PBEsol predicts that Al_Fe in Fe2 Ga1 Si1 (space group P4/mmm) (substituted fraction x = 1/16) has a cell length a of 2.781 Å, a cell parameter along the c axis of 5.718 Å, a mean distance between the dopant and its 14 nearest neighbours of 2.629 Å and a change in cell volume per atom of 1.857 %.
r²SCAN predicts that Cd1 Cu2 Se3 Sn1 Te1 (space group Cm) has a cell length a of 8.431 Å, a cell parameter along the b axis of 8.405 Å, a cell parameter along the c axis of 7.182 Å and an angle β between the conventional lattice vectors a and c of 125.4 deg.
r²SCAN predicts that Sb_Ta in D022 TaAl3 (substituted fraction x = 1/9) has a cell length a of 3.880 Å, a cell parameter along the c axis of 8.517 Å, a mean distance between the dopant and its 12 nearest neighbours of 2.904 Å and a change in cell volume per atom of 2.468 %.
rVV10 predicts that As substituting for S (site 3 of 3) in HfSn3S3Se5 (space group P3m1) (1 in 9) has a cell length a of 3.859 Å, a cell parameter along the c axis of 23.63 Å, a mean distance between the dopant and its 3 nearest neighbours of 2.774 Å and a change in cell volume per atom of -0.516 %.
r²SCAN gives anti-rutile Ti2N a cell length a of 4.943 Å, a cell parameter along the c axis of 3.028 Å, a ρ_calc of 4.926 g/cm^3, an average nearest-neighbor distance of 2.075 Å and a Ti–neighbour distance averaged over the 3 closest atoms of 2.076 Å. In the lab, Ti2N (P42/mnm) shows a = 4.945, c = 3.034 Å (database) and a density of 4.913 g/cm³ (X-ray density).
r²SCAN gives As_S (next to 1 Th) in Ba1 Cs2 S4 Th1 (space group P2/m) (25% As-doped) a cell length a of 8.008 Å, a cell parameter along the b axis of 4.288 Å, a cell parameter along the c axis of 8.648 Å, an average distance from the impurity site to its closest neighbour of 3.017 Å and a change in cell volume per atom of 3.778 %.
r²SCAN predicts that Ca1 La9 Y2 (space group P4/mmm) has a cell length a of 5.281 Å and a cell parameter along the c axis of 15.91 Å.
r²SCAN gives Zr substituting for Ta in Ta2WMoP4 (space group P-6m2) (1 in 8) a cell length a of 3.282 Å, a cell parameter along the c axis of 13.06 Å, a mean distance between the dopant and its 6 nearest neighbours of 2.582 Å and a change in cell volume per atom of 0.991 %.
HSE06 predicts that Se substituting for I (next to 2 Ca and 1 Sr) in a sheet of Sr2CaI6 (1 in 18) has a cell length a of 4.783 Å, a cell parameter along the b axis of 24.34 Å, a distance between the outermost atomic planes of 3.685 Å, a mean distance between the dopant and its 3 nearest neighbours of 2.977 Å and a relative change in area per atom of 0.256 %.
r²SCAN predicts that Ag1 Sn1 Te3 Y1 (space group P2_1/m) has a cell length a of 8.742 Å, a cell parameter along the b axis of 4.320 Å and a cell parameter along the c axis of 10.05 Å.
r²SCAN predicts that Al_Si (site 4 of 4) in C3 Hf1 Si2 (space group P3m1) (25% Al-doped) has a cell length a of 3.253 Å, a cell parameter along the c axis of 16.38 Å, a mean distance between the dopant and its 4 nearest neighbours of 2.020 Å and a change in cell volume per atom of 3.145 %.
PBEsol gives Mn3Fe8Si5 (space group Pm-3m) a cell length a of 5.506 Å, a ρ_calc of 7.482 g/cm^3, an average nearest-neighbor distance of 2.367 Å and a Fe–neighbour distance averaged over the 14 closest atoms of 2.542 Å.
r²SCAN predicts that AgZnGa (space group I4mm) has a cell length a of 3.476 Å, a cell parameter along the c axis of 8.097 Å, a ρ_calc of 8.250 g/cm^3, an average nearest-neighbor distance of 2.689 Å and a shortest interatomic distance d_min of 2.688 Å.
r²SCAN gives La substituting for Sr in cubic perovskite SrFeO3 (space group Pm-3m) (1 in 7) a cell length a of 3.838 Å, a mean distance between the dopant and its 12 nearest neighbours of 2.675 Å and a change in cell volume per atom of 0.787 %.
r²SCAN gives Ga substituting for Mg in MgZrO3 (space group R-3) (1 in 8) a cell length a of 5.328 Å, a cell parameter along the c axis of 14.11 Å, a mean distance between the dopant and its 6 nearest neighbours of 2.067 Å and a change in cell volume per atom of -0.354 %.
r²SCAN predicts that Ru3FeGa2 (space group P4/mmm) has a cell length a of 2.983 Å and a cell parameter along the c axis of 8.951 Å.
r²SCAN predicts that Si_As in As2 Ga4 N1 P1 (space group Amm2) (substituted fraction x = 1/8) has a cell length a of 3.761 Å, a cell parameter along the b axis of 7.511 Å, a cell parameter along the c axis of 10.73 Å, a mean distance between the dopant and its 4 nearest neighbours of 2.375 Å and a change in cell volume per atom of -0.212 %.
r²SCAN predicts that Ta_Ca in Al4 Ca1 Ir1 Si2 (space group P4/mmm) (substituted fraction x = 1/4) has a cell length a of 4.081 Å, a cell parameter along the c axis of 8.406 Å, a mean distance between the dopant and its 16 nearest neighbours of 3.225 Å and a change in cell volume per atom of -2.538 %.
r²SCAN predicts that H substituting for O (4-fold site) in HfO2 (space group Pca21) (1 in 16) has a cell length a of 5.246 Å, a cell parameter along the b axis of 5.044 Å, a cell parameter along the c axis of 5.026 Å, a mean distance between the dopant and its 4 nearest neighbours of 2.214 Å and a change in cell volume per atom of -0.424 %.
r²SCAN predicts that Mo1 Ru3 Ti4 (space group P4/mmm) has a cell length a of 3.077 Å and a cell parameter along the c axis of 12.45 Å.
r2SCAN+D3(BJ) predicts that Se_S (site 3 of 4) in Mo1 Nb2 Re1 S8 (space group Imm2) (substituted fraction x = 1/16) has a cell length a of 3.289 Å, a cell parameter along the b axis of 24.16 Å, a cell parameter along the c axis of 5.633 Å, a mean distance between the dopant and its 3 nearest neighbours of 2.588 Å and a change in cell volume per atom of 1.218 %.
r²SCAN predicts that Ba substituting for Sr (3-fold site) in Sr5As3 (space group P63/mcm) (1 in 20) has a cell length a of 9.039 Å, a cell parameter along the c axis of 7.307 Å, a mean distance between the dopant and its 3 nearest neighbours of 3.206 Å and a change in cell volume per atom of 0.879 %.
r²SCAN gives Se_Te in Ga4 Sb2 Sn1 Te1 (space group I-42m) (substituted fraction x = 1/4) a cell length a of 6.145 Å, a cell parameter along the c axis of 12.29 Å, a mean distance between the dopant and its 4 nearest neighbours of 2.622 Å and a change in cell volume per atom of -1.277 %.
r²SCAN predicts that W substituting for Ti in NiAs-type TiSe (space group P63/mmc) (1 in 18) has a cell length a of 3.422 Å, a cell parameter along the c axis of 6.740 Å, a mean distance between the dopant and its 6 nearest neighbours of 2.615 Å and a change in cell volume per atom of -0.396 %.
r²SCAN predicts that S substituting for As (site 1 of 3) in Ga4NAs3 (space group Pm) (1 in 12) has a cell length a of 6.220 Å, a cell parameter along the b axis of 3.807 Å, a cell parameter along the c axis of 6.575 Å, a mean distance between the dopant and its 4 nearest neighbours of 2.409 Å and a change in cell volume per atom of -0.134 %.
r²SCAN predicts that O2 W1 (space group Fm-3m) has a cell length a of 4.903 Å, a ρ_calc of 12.16 g/cm^3, an average nearest-neighbor distance of 2.123 Å and a shortest interatomic distance d_min of 2.123 Å. In the lab, O2 W1 (monoclinic, P21/c) shows a density of 10.8 g/cm³ (298 K).
r²SCAN predicts that Ta_W in Al5 W1 (space group C2/c) (substituted fraction x = 1/6) has a cell length a of 8.506 Å, a cell parameter along the b axis of 4.911 Å, a cell parameter along the c axis of 9.205 Å, a mean distance between the dopant and its 12 nearest neighbours of 2.793 Å and a change in cell volume per atom of 0.763 %.
r²SCAN predicts that P_Se (site 2 of 2) in Sb2 Se3 Sn6 Te1 (space group P-1) (substituted fraction x = 1/9) (remark: doubtful: the cells may differ in a second way, such as a distortion that only some of them made, so their differences needn't come from the stated change) has a cell length a of 4.303 Å, a cell parameter along the b axis of 8.492 Å, a cell parameter along the c axis of 9.857 Å, a mean distance between the dopant and its 6 nearest neighbours of 2.909 Å and a change in cell volume per atom of 0.791 %.
PBEsol gives Se substituting for O (2-fold site) in Ag3AsO4 (space group P-1) (1 in 16) a cell length a of 5.027 Å, a cell parameter along the b axis of 5.780 Å, a cell parameter along the c axis of 9.778 Å, an average distance from the impurity site to its closest neighbour of 2.324 Å and a change in cell volume per atom of 4.798 %.
PBEsol predicts that Ge_Si in Co7 Si1 (space group Fm-3m) (substituted fraction x = 1/4) has a cell length a of 6.934 Å, a mean distance between the dopant and its 12 nearest neighbours of 2.483 Å and a change in cell volume per atom of 0.759 %.
r²SCAN gives Al substituting for Ga (site 2 of 5) in In3Ga5As7Sb (space group P1) (1 in 10) a cell length a of 4.154 Å, a cell parameter along the b axis of 9.277 Å, a cell parameter along the c axis of 11.08 Å, a mean distance between the dopant and its 4 nearest neighbours of 2.491 Å and a change in cell volume per atom of -0.145 %.
r²SCAN predicts that Ge_Sb in As3 Sb1 Si2 Zn2 (space group C2) (substituted fraction x = 1/4) has a cell length a of 12.47 Å, a cell parameter along the b axis of 5.684 Å, a cell parameter along the c axis of 5.693 Å, a mean distance between the dopant and its 4 nearest neighbours of 2.416 Å and a change in cell volume per atom of -1.436 %.